{"compound": "monoclinic HfO2", "space_group": "P21/c", "system": "+0.5% biaxial strain in the (010) plane", "method": "HSE06@PBE", "calculated minimum direct band gap [eV]": 5.938, "experiment": "unstrained HfO2 (monoclinic, P21/c): smallest direct gap 5.61 eV (powder, 300 K, diffuse reflectance)"}
{"compound": "FK₂Te₂Y", "space_group": "Cmmm, #65", "method": "MACE-MPA-0 (machine-learned potential)", "average volume per atom [Å^3/atom]": 32.5}
{"compound": "cubic Cl₆K₂Sn", "space_group": "Fm3̄m, #225", "system": "+2% [111] uniaxial strain", "method": "PBE0@PBE", "calculated minimum direct band gap [eV]": 4.551}
{"compound": "Ag₂AuIrLu₄", "space_group": "R3̄m, #166", "system": "-3.6% [0001] uniaxial strain", "method": "MACE-MPA-0 (machine-learned potential)", "E_strain [meV/atom]": 10.36, "uniaxial stress (tension positive) [GPa]": -4.466}